BEEF-vdW gives B-Ta2O5 [C2/c] (+2% biaxial strain in the (100) plane, other dimensions held) a computed band-gap energy of 3.14 eV. As measured, unstrained Ta2O5 (phase not stated) has a band gap of 3.9 eV.
DFT (r2SCAN) predicts that Ni₄Y₃As₄ [Immm, orthorhombic] has a computed band-gap energy of 0.00 eV.
DFT-PBEsol predicts that BaLaTi2N5 [P4/mmm] (+1% uniaxial strain along [001]) has a computed band-gap energy of 0.00 eV.
DFT-PBEsol predicts that CuCo₃Ru [R3m, rhombohedral] has a computed band-gap energy of 0.00 eV.
HSE06+D3 predicts that ZrS₂ [P6₃mc, hexagonal] has a computed band-gap energy of 1.94 eV. Experiment gives ZrS2 (P-3m1) a band gap of 1.82 eV.
hybrid DFT (HSE06) predicts that Al5As4Sb [Imm2] has a computed band-gap energy of 1.54 eV.
rSCAN predicts that W₂Mo₃HfN₆ [P3m1, trigonal] has a computed band-gap energy of 0.00 eV.
DD-r2SCANH gives SnBr2 [Pnma] (+3% uniaxial strain along [001], other dimensions held) a computed band-gap energy of 3.67 eV. Experiment gives unstrained SnBr2 (Pnma) a band gap of 3.4 eV (powder, 300 K, diffuse reflectance).
r2SCAN+D3(BJ) gives C₁₀H₈BrNO₂S [P-1, triclinic] a computed band-gap energy of 3.76 eV.
DFT (LDA) gives TlK₂PO₄ [Imm2, orthorhombic] (biaxial ε_∥ = +1.5%, (001) plane) a computed band-gap energy of 3.59 eV.
PBEsol+D3(BJ) gives Cs₂I₃Br [C2/m, monoclinic] a computed band-gap energy of 1.00 eV.
DFT-PBEsol gives TaN [P6₃mc, hexagonal] a computed band-gap energy of 0.00 eV. Measurements on TaN (ε, hexagonal, P-62m) find a band gap of 0 eV (a metal, no gap).